Y2SnS (R-3m) by DFT-LDA => single-crystal elastic constant C13 80.52 GPa, single-crystal elastic constant C33 125.8 GPa, single-crystal elastic constant C44 54.76 GPa, ν_VRH 0.356, polycrystalline longitudinal sound velocity 4.565 km/s, transverse wave speed cT in a polycrystalline solid 2.158 km/s
GaAl2As3 (I-4m2), under an applied pressure of 1 GPa by GW (G₀W₀@r2SCAN) => calculated E_gap 2.00 eV
Cd2HgSTe2 (I-4m2) by PET-OMAD-S+D3(BJ) (machine-learned potential) => compression modulus 52 GPa
BaO2 (Cmcm), -3.6% uniaxial strain along [010], other dimensions held by GAM (remark: doubtful: it relaxed to a cell whose proportions differ from the given one's by over 8%) => frequency of the lowest Γ-point optical mode (negative values denote imaginary frequencies) 90.82 cm-1, mean high-frequency relative permittivity 3.065, directionally averaged long-wavelength refractive index 1.751 [observed: unstrained BaO2 (I4/mmm): refractive index 1.85 (at 589 nm, greatest principal value)]
Mg3La (Pm-3m) by HSEsol (remark: without LO-TO splitting) => top zone-centre optical mode 199 cm-1
Ba4SeS2Te (Pmmm) by mBJ => calculated E_gap 2.74 eV
SnInSeS (R3m) by DFT (PBEsol) => volumetric mass density 5.907 g/cm3, average nearest-neighbor distance 2.876 Å, unit cell dimension a 3.930 Å, lattice parameter c 21.72 Å, average distance from the Sn site to its 6 nearest neighbors 2.867 Å
ZrNi2Si2 (I4/mmm), under an applied pressure of 5 GPa by LDA (VWN) => DOS within ~0.2 eV of EF 0.583 states/eV per atom
La3In2 (Immm) by r2SCAN+SOC => calculated E_gap 0.00 eV
Zn4STe3 (Amm2) by DFT-LDA => frequency of the lowest Γ-point optical mode (negative values denote imaginary frequencies) 41.88 cm-1
ScPtPd2 (P4/mmm) by rev-vdW-DF2 => DOS within ~0.2 eV of EF 0.759 states/eV per atom, mean Fermi velocity ⟨vF⟩ 3.576 10⁵ m/s
RuCo2Ni2 (C2/m) by optB88-vdW => net magnetic moment μ 0.81 μB per atom
Al7PAs5Sb (R3m) by PET-OMat-S (machine-learned potential) => Hill shear modulus 37.39 GPa, Hill-averaged Young's modulus 94.07 GPa, single-crystal elastic constant C11 119.3 GPa, single-crystal elastic constant C12 39.10 GPa, single-crystal elastic constant C13 33.32 GPa, single-crystal elastic constant C33 133.3 GPa
PtRh (P4/mmm) by OFR2 => calculated E_gap 0.00 eV
Rb2InGaS4 (P2/m) by optPBE-vdW => CBM effective mass 0.23 m_0
Mg2BiSbO6 (R-3) by r2SCAN meta-GGA => formation energy from the elements -2.05 eV/atom
Mg3HgSe4 (R-3m) by r2SCAN meta-GGA => V/N 21.4 Å^3/atom
Nb2Co3Pd (C2) by PET-OMat-S (machine-learned potential) (remark: doubtful: the cell and its end members may not have kept one structure) => formation energy referenced to the Immm phases of NbPd2 and NbCo2 58.79 meV per atom
Mo, -1.6% (110) biaxial strain by DFT (PBEsol) => calculated E_gap 0.00 eV [observed: unstrained Mo (Im-3m): band gap 0 eV (a metal, no gap)]
Zr2Pt2GaSb (I-42d), +2.4% uniaxial strain along [110], other dimensions held by r2SCAN meta-GGA => frequency of the lowest Γ-point optical mode (negative values denote imaginary frequencies) 94.01 cm-1
Hg5S3Te2 (Imm2) by DFT (PBEsol) => V/N 28.6 Å^3/atom
Ca2SCl2 (P-3m1) by PBE0 => calculated minimum direct band gap 6.157 eV
In3YSb2Te6 (Cm) by HSE06 hybrid DFT => formation energy from the elements -0.48 eV/atom
MgSnF6 (Fm-3m) by r2SCAN0 => calculated E_gap 8.89 eV
ScZnIn2 (P4/mmm) by DFT (PBEsol) => single-crystal elastic constant C13 48.05 GPa, single-crystal elastic constant C33 133.6 GPa, single-crystal elastic constant C44 50.82 GPa, ħω_p (directional average) 5.273 eV, intraband plasma frequency ωp (E ∥ ab) 5.263 eV, c-axis Drude plasma frequency 5.292 eV
CaZnPb2As4 (I-4) by HSE06 hybrid DFT (remark: doubtful: it includes the strain energy of another functional's geometry) => formation energy from the elements -0.20 eV/atom
rock-salt SrSe by DFT (PBEsol) => volumetric mass density 4.635 g/cm3, average nearest-neighbor distance 3.102 Å, unit cell dimension a 6.204 Å, average distance from the Sr site to its 6 nearest neighbors 3.102 Å [observed: density 4.54 g/cm³, a = 6.246 Å (rock salt)]
ZrRhPdAu (Pmmm) by RPA@r2SCAN => formation energy from the elements -0.74 eV/atom
VP4 (C2/c), -2.4% (100) biaxial strain by HSE06 hybrid DFT => DOS within ~0.2 eV of EF 0.290 states/eV per atom, E_strain 14.82 meV per atom, mean in-plane normal stress in the tension-positive convention -6.769 GPa
CaAuLiGe2 (I-4m2) by r2SCAN meta-GGA => frequency of the lowest Γ-point optical mode (negative values denote imaginary frequencies) 71.69 cm-1
Ta4WMo (P4/mmm) by DFT (PBEsol) => single-crystal elastic constant C33 340.0 GPa, single-crystal elastic constant C44 46.90 GPa, ħω_p (directional average) 7.018 eV, intraband plasma frequency ωp (E ∥ ab) 7.633 eV, c-axis Drude plasma frequency 5.590 eV, ρ0λ averaged over transport directions 6.423 10⁻¹⁶ Ω m²
MgZn2Se3 (I-4m2) by PET-OMat-S (machine-learned potential) => frequency of the lowest Γ-point optical mode (negative values denote imaginary frequencies) 62.86 cm-1, Tr(κL)/3 at 300 K 11.25 W m-1 K-1, κL (⊥ c, 300 K) 12.62 W m-1 K-1, directionally averaged lattice thermal conductivity at 300 K without isotope scattering 11.76 W m-1 K-1 [observed: MgZn2Se3 (alloy, P63mc): thermal conductivity 2.287 W/(m K) (295 K, photopyroelectric calorimetry)]